Computed values

MACE-MPA-0 (machine-learned potential) run on Ni2 Sb2 Sr1 Zr1 (space group R3m) finished: elastic constant C44 = 38.21 GPa
DFT (PBEsol) run on fluorite IrO2 finished: volume = 10 Å³ per atom; vs measured: IrO2 (P42/mnm): volume 10.68 Å³/atom (diffraction)
SevenNet-l3i5+D3(BJ) (machine-learned potential) run on S3 Sb2 (space group R-3m) finished: shear modulus (Hill average) = 21.56 GPa, Young's modulus (Hill average) = 56.57 GPa, elastic constant C11 = 89.73 GPa, elastic constant C12 = 39.76 GPa, elastic constant C13 = 38.16 GPa, elastic constant C33 = 55.02 GPa
DFT (PBEsol) run on Fe3 Li3 O8 Te1 (space group R-3m), uniaxial [0001] strain of +0.8% finished: volume = 10 Å³ per atom
DFT-LDA run on CoCu (space group Cmmm) finished: density of states within about 0.2 eV of the Fermi level = 1.119 states/eV per atom, mean Fermi velocity = 2.978 10⁵ m/s, spin polarisation near the Fermi level = -67.56 %, largest spin moment on one atom = 1.556 μB
r2SCAN meta-GGA run on olivine LiMnPO4, under uniaxial strain of +3% in the [001] direction, other dimensions fixed (remark: not the ground state) finished: magnetic moment = 0.7 μB per atom
PET-MAD-S 1.6 (machine-learned potential) run on CoNi2Al3 (space group P4/mmm), +4.5% shear strain between [100] and [001] finished: energy relative to the unstrained cell = 10.25 meV/atom, shear stress = 6.314 GPa
SevenNet-0 (machine-learned potential) run on Cl12 Cs4 Ge1 Ti1 (space group R-3m) finished: elastic constant C44 = 2.36 GPa, Poisson's ratio (Hill average) = 0.369, longitudinal speed of sound in a polycrystal = 2.052 km/s, transverse speed of sound in a polycrystal = 0.935 km/s, elastic Debye temperature = 97.69 K
HSE06 hybrid DFT run on Ag1 I2 Tl1 (space group P4/mmm) finished: computed smallest direct gap = 2.183 eV
MACE-MPA-0 (machine-learned potential) run on AlB2P2As (space group P3m1) finished: formation energy = -0.1 eV per atom
r2SCAN meta-GGA run on Cr1 N4 Nb3 (space group Imm2), -0.5% (010) biaxial strain finished: volume = 10 Å³ per atom
PET-MAD-S 1.6 (machine-learned potential) run on ZrS2 (space group Pca21) finished: volume = 20 Å³ per atom
PBE+U run on Li2Cr3NbO8 (space group Cc) finished: largest spin moment on one atom = 2.920 μB
rev-vdW-DF2 run on ordered Ge0.2Sn0.8C (space group R3m) finished: volume = 17 Å³ per atom
SevenNet-0 (machine-learned potential) run on B1 Fe1 Mo1 (space group Fmmm), +1% (001) biaxial strain finished: energy relative to the unstrained cell = 1.917 meV/atom, mean in-plane stress, positive in tension = 2.833 GPa
DFT-LDA run on Pt7 Rh1 (space group P4/mmm) finished: computed band gap = 0.0 eV
DFT (PBEsol) run on La1 Na1 O6 Ta2 (space group P4/mmm), -1% (110) biaxial strain finished: lattice constant a = 4.005 Å, lattice constant c = 7.890 Å, density = 8.135 g/cm³, mean distance to the nearest neighbour = 2.141 Å, shortest distance from Na to its first shell of neighbours = 2.803 Å, longest distance from Na to its first shell of neighbours = 2.888 Å
LAK run on CuSbF2Br2 (space group P4mm) finished: density of states within about 0.2 eV of the Fermi level = 0.109 states/eV per atom
MACE-MPA-0 (machine-learned potential) run on Pb2 S1 Se5 Sn4 (space group Cm), uniaxial [001] strain of -1.5% finished: volume = 28 Å³ per atom
PET-OMat-S (machine-learned potential) run on Ir1 Ni1 Ru2 (space group Pmm2) finished: lowest optical phonon at the zone centre (negative if imaginary) = 117.5 cm⁻¹
DFT (PBE) run on C1 Fe3 V3 (space group Fd-3m) finished: largest spin moment on one atom = 1.420 μB
r2SCAN meta-GGA run on Bi2 Ca1 Mg2 (space group P-3m1), uniaxial [0001] strain of +1.5% (remark: without LO-TO splitting) finished: highest zone-center phonon = 238 cm⁻¹
DFT (PBEsol) run on Ba1 O3 Zr1 (space group I4/mcm), uniaxial [001] strain of -1.5% finished: electron effective mass = 0.49 electron masses
DFT (PBEsol) run on S4 Sb1 Sn1 Y1, sheet, same cell size and shape as ScSnSbS4 finished: hole mass (harmonic mean over directions) = 0.310 m_e